DFT results

When a two-dimensional (2D) nanosheet of GeTe (+1% biaxial strain in its plane) is calculated with WC (remark: without LO-TO splitting), the highest phonon wavenumber at q = 0 (without LO–TO splitting) is 199 cm-1.
When TlGaS2 in P-6m2, hexagonal is calculated with PET-OMat-S+D3(BJ) (machine-learned potential) (remark: without LO-TO splitting), the highest phonon wavenumber at q = 0 (without LO–TO splitting) is 321 cm-1.
When wurtzite LiCl is calculated with PBE+D3 (remark: without LO-TO splitting), the highest phonon wavenumber at q = 0 (without LO–TO splitting) is 391 cm-1. Measurements on LiCl (Fm-3m) find a highest zone-centre phonon of 201 cm⁻¹ (film, far-infrared transmission).
When MgNbC2 in P4/mmm, tetragonal is calculated with MACE-MPA-0 (machine-learned potential) (remark: without LO-TO splitting), the highest phonon wavenumber at q = 0 (without LO–TO splitting) is 505 cm-1.
When AgBiPI in R3m, rhombohedral is calculated with LDA (remark: without LO-TO splitting), the highest phonon wavenumber at q = 0 (without LO–TO splitting) is 257 cm-1.
When Al3AsSb2 in Imm2 is calculated with PBE (remark: without LO-TO splitting), the highest phonon wavenumber at q = 0 (without LO–TO splitting) is 332 cm-1.
When In2AsSb in P-4m2 is calculated with r2SCAN (remark: without LO-TO splitting), the highest phonon wavenumber at q = 0 (without LO–TO splitting) is 204 cm-1.
When ω-Ti (+1% uniaxial strain along [11-20], other dimensions held) is calculated with PET-OMAD-S (machine-learned potential) (remark: without LO-TO splitting), the highest phonon wavenumber at q = 0 (without LO–TO splitting) is 204 cm-1.
When TiSiO4 in P-42_1m, tetragonal is calculated with PBE (remark: without LO-TO splitting), the highest phonon wavenumber at q = 0 (without LO–TO splitting) is 834 cm-1.
We ran MACE-MPA-0 (machine-learned potential) on Ga3Sn in Cm (remark: without LO-TO splitting) and found that its highest phonon wavenumber at q = 0 (without LO–TO splitting) is 185 cm-1.
When CuPt-ordered Ga2AsSb in R3m, rhombohedral (on the lattice of Al2AsSb) is calculated with PET-OMat-S (machine-learned potential) (remark: without LO-TO splitting), the highest phonon wavenumber at q = 0 (without LO–TO splitting) is 240 cm-1.
We ran PET-OMAD-S (machine-learned potential) on a two-dimensional (2D) nanosheet of SnS2 (remark: without LO-TO splitting) and found that its highest phonon wavenumber at q = 0 (without LO–TO splitting) is 351 cm-1.
When HfTiN2 in P4/mmm (-1.5% biaxial strain in the (001) plane) is calculated with PBEsol (remark: without LO-TO splitting), the highest phonon wavenumber at q = 0 (without LO–TO splitting) is 619 cm-1.
We ran PBEsol on Zr2Rh4AlSb in R-3m (remark: without LO-TO splitting) and found that its highest phonon wavenumber at q = 0 (without LO–TO splitting) is 337 cm-1.
When LaAg2 in P6/mmm, hexagonal is calculated with LDA (remark: without LO-TO splitting), the highest phonon wavenumber at q = 0 (without LO–TO splitting) is 160 cm-1.
When Cd2SeTe in P3m1, trigonal (at 8 GPa) is calculated with PBE+D3(BJ) (remark: without LO-TO splitting), the highest phonon wavenumber at q = 0 (without LO–TO splitting) is 219 cm-1.
We ran optB88-vdW on hcp Au (+0.5% biaxial strain in the (11-20) plane) (remark: without LO-TO splitting) and found that its highest phonon wavenumber at q = 0 (without LO–TO splitting) is 142 cm-1.
When a two-dimensional (2D) nanosheet of TlBr is calculated with PBE (remark: without LO-TO splitting), the highest phonon wavenumber at q = 0 (without LO–TO splitting) is 105 cm-1.
When CoRu in Cmcm, orthorhombic is calculated with PBEsol (remark: without LO-TO splitting), the highest phonon wavenumber at q = 0 (without LO–TO splitting) is 342 cm-1.
When CaPd2As2 in I4/mmm, tetragonal (+3% biaxial strain in the (001) plane, other dimensions held) is calculated with PBEsol (remark: without LO-TO splitting), the highest phonon wavenumber at q = 0 (without LO–TO splitting) is 206 cm-1.
We ran SevenNet-l3i5 (machine-learned potential) on VTaC2 in P4/mmm, tetragonal (remark: without LO-TO splitting) and found that its highest phonon wavenumber at q = 0 (without LO–TO splitting) is 674 cm-1.
We ran GFN1-xTB (tight binding) on Sn2Si3 in R-3m, rhombohedral (remark: without LO-TO splitting) and found that its highest phonon wavenumber at q = 0 (without LO–TO splitting) is 380 cm-1.
When a two-dimensional (2D) nanosheet of HfSSe is calculated with MACE-MPA-0 (machine-learned potential) (remark: without LO-TO splitting), the highest phonon wavenumber at q = 0 (without LO–TO splitting) is 291 cm-1.
We ran PET-OMAD-S+D3(BJ) (machine-learned potential) on In3GaAl2Sb6 in Cm (remark: without LO-TO splitting) and found that its highest phonon wavenumber at q = 0 (without LO–TO splitting) is 315 cm-1.